Cs4Zr3Se14 (C2/c): calculated and measured properties

Volume
- calculated, r²SCAN+rVV10: 31.96 Å³/atom
- lab: 31.93 Å³/atom (153 K, diffraction)